{"compound": "CaIr2O4", "space_group": "P2/m", "method": "r²SCAN+rVV10", "volume [Å³/atom]": 12.3}
{"compound": "Cu₃Li₃Mn₇P₇", "space_group": "Cm", "method": "r²SCAN", "net moment [μB/atom]": 0.00}
{"compound": "H₈N₂S₄", "space_group": "I4̄2d", "method": "a fit to the RPA's screening (on r²SCAN's bands)", "inverse range of the screening [Å⁻¹]": 1.19}
{"compound": "Cs₂Ti₂O₅ (cesium dititanate)", "space_group": "R3̄m", "method": "r²SCAN", "calculated least direct gap [eV]": 3.58}
{"compound": "Na3RhF6", "space_group": "P21/c", "method": "PBEsol", "density [g/cm³]": 3.73}
{"compound": "La3MgGaS7", "space_group": "P63", "method": "HSE06", "calculated band gap [eV]": 3.31}
{"compound": "Li₃N (lithium nitride)", "space_group": "P3̄c1", "method": "r²SCAN", "density [g/cm³]": 1.71, "cohesive energy [eV/atom]": 2.82, "expt.": "Li3N (P6/mmm): density 1.27 g/cm³"}
{"compound": "Li₂MoO₄ (dilithium molybdate)", "space_group": "I4̄2d", "method": "r²SCAN", "net moment [μB/atom]": 0.00}
{"compound": "HgLi₂O₂", "space_group": "R3̄m", "method": "r²SCAN", "energy of formation [eV/atom]": -1.43}
{"compound": "Cs₃Se₆Ta", "space_group": "P1", "method": "r²SCAN", "net moment [μB/atom]": 0.00}
{"compound": "O₆PbPd₂", "space_group": "P3̄1m", "method": "an optimally tuned hybrid (PBE-based)", "tuned share of exact exchange at short range [%]": 12.6, "spread of the Wannier function that it's tuned on [Å²]": 2.96}
{"compound": "CeLu₂O₆W", "space_group": "R3", "method": "r²SCAN", "volume [Å³/atom]": 13.7}
{"compound": "Lu₂O₆PtZn", "space_group": "P2₁/c", "method": "r²SCAN", "energy of formation [eV/atom]": -2.45}
{"compound": "NiSr₈", "space_group": "I4̄m2", "method": "r²SCAN", "density [g/cm³]": 2.77, "cohesive energy [eV/atom]": 2.07, "states at Fermi level [per eV per atom]": 0.63}
{"compound": "BaBeO₄Si", "space_group": "F4̄3m", "method": "HSE06", "calculated least direct gap [eV]": 5.64}
{"compound": "Al₂Fe₄SiW", "space_group": "P4/mmm", "method": "r²SCAN", "volume [Å³/atom]": 11.4}
{"compound": "H₄I₄PTl", "space_group": "I4₁/a", "method": "HSE06+D3", "volume [Å³/atom]": 27.9}
{"compound": "BiF₆Rb₃", "space_group": "I4/m", "method": "r²SCAN", "volume [Å³/atom]": 21.8}
{"compound": "F₇ReSc", "space_group": "I4mm", "method": "r²SCAN+rVV10", "density [g/cm³]": 4.96, "cohesive energy [eV/atom]": 5.10}
{"compound": "O₆TiU₂", "space_group": "C2/c", "method": "r²SCAN+U", "net moment [μB/atom]": 0.00}
{"compound": "Ni3Fe2SiO8", "space_group": "R-3m", "method": "r²SCAN", "energy of formation [eV/atom]": -1.74}
{"compound": "C12N2Br2F8", "space_group": "C2/c", "method": "r²SCAN+rVV10", "density [g/cm³]": 2.48, "energy above competing phases [meV/atom]": 378, "cohesive energy [eV/atom]": 5.15}
{"compound": "B₂Ca₅MgN₆", "space_group": "Cmmm", "method": "r²SCAN", "density [g/cm³]": 2.80, "cohesive energy [eV/atom]": 5.00}
{"compound": "CrN (chromium mononitride)", "space_group": "P6₃/mmc", "system": "treated as non-magnetic", "method": "PBE", "volume [Å³/atom]": 8.1, "expt.": "CrN (Fm-3m): volume 8.92 Å³/atom (diffraction)"}